DFT results

Q: What does DD-r2SCANH with spin-orbit coupling give for monoclinic Zr2HgO4F2 [C2/m]?
A: The computed E_gap is 6.12 eV.

Q: What does optB86b-vdW give for cubic PbSb [Fm-3m]?
A: The E_f is 0.09 eV/atom.

Task: estimate the r2SCAN meta-GGA result for rhombohedral FeKF4 [R3m].
Answer: computed E_gap 1.91 eV

Task: estimate the a learned potential result for monoclinic FeCuLuO4 [Cm] (pair: Cu Fe).
Answer: energy cost of the most favorable two-atom site exchange (ML potential) -1.04 eV and ΔE of the lowest-energy competing ordering in a small cell (machine-learning potential) -58 meV atom⁻¹

Q: What does a test of r2SCAN+U's magnetic order (no splitting calculated) give for orthorhombic Ti2CaO4 [Cmcm]?
A: The average altermagnetic splitting ⟨ΔE⟩ from HSE06 is 0.000 eV.

Q: What does r2SCAN meta-GGA give for DyRhBi [Pnma]?
A: The E_f is -0.81 eV/atom.

Task: estimate the a study of an altermagnet's splitting in HSE06 (with r2SCAN+rVV10's k-mesh correction) result for rhombohedral NbMnS3 [R32].
Answer: average altermagnetic splitting ⟨ΔE⟩ from HSE06 0.054 eV

Task: estimate the r2SCAN meta-GGA result for tetragonal AgMn2LiAs2 [P4222].
Answer: maximum atomic magnetic moment μ_max 4.15 μ_B, spontaneous magnetization 0.00 T and energy of the lowest non-ferromagnetic order relative to the ferromagnetic state -336 meV per magnetic atom

Q: What does r2SCAN+rVV10 give for orthorhombic LiNb2O6H [Pmn21]?
A: The net magnetization is 0.00 μ_B/atom.

In experiments on MgTe2 (Pa-3), the volume is 28.89 Å³/atom (diffraction).
Task: estimate the DFT (PBE) result for MgTe2 [Pnnm].
Answer: mean atomic volume 31.0 Å3/atom

Task: estimate the r2SCAN meta-GGA result for La2Rh9B6 [P6/mmm].
Answer: E_f -0.71 eV/atom

Q: What does DFT (PBE) give for tetragonal Pd5Mn2Ge [P4/mmm]?
A: The maximum atomic magnetic moment μ_max is 3.96 μ_B, the spontaneous magnetization is 0.00 T, the magnitude of the spin polarisation P at the Fermi energy is 0.0 % and the energy of the lowest non-ferromagnetic order relative to the ferromagnetic state is -14.1 meV per magnetic atom.